First-principles data

Calculations on trigonal ThNa$_{2}$As$_{2}$ in P$\bar{3}$m1, #164 (biaxial ε$_{∥}$ = +2.4%, (11$\bar{2}$0) plane) with vdW-DF-cx yield a lowest optical phonon frequency at Γ (imaginary shown as negative) of 97.46 cm^-1.
With AM05, we obtain for tetragonal Ga$_{2}$NiRhCa in I$\bar{4}$m2, #119 a cell volume per atom of 17.0 Å^3/atom.
With PET-OMat-S (machine-learned potential), we obtain for orthorhombic IrCr$_{2}$ in Cmcm, #63 (shear strain of +3.38% between the [100] and [010] directions) a lowest optical phonon frequency at Γ (imaginary shown as negative) of 97.47 cm^-1.
With AM05, we obtain for palladium (Pd) a cell volume per atom of 14.5 Å^3/atom. Measurements on it find a volume of 14.75 Å³/atom (diffraction).